Calculated properties

1. monoclinic dilithium carbonate: B3LYP formation energy -2.08 eV/atom; vs experiment: formation enthalpy = -1215.9 kJ/mol (298 K)
2. Na2SrGeS4 in R3c: MS2 volume 23.2 Å³/atom; vs experiment: volume = 23.15 Å³/atom (296 K, diffraction)
3. PbB4O7 in Pmn21: HSE06+D3 lattice constant a 10.782 Å, lattice constant b 4.428 Å, lattice constant c 4.219 Å; vs experiment: a = 10.86, b = 4.463, c = 4.251 Å (293 K, diffraction, on the paper's own axes)
4. cubic zirconium(IV) oxide in Fm-3m: revPBE+D3 volume 11.0 Å³/atom; vs experiment: volume = 10.99 Å³/atom (diffraction)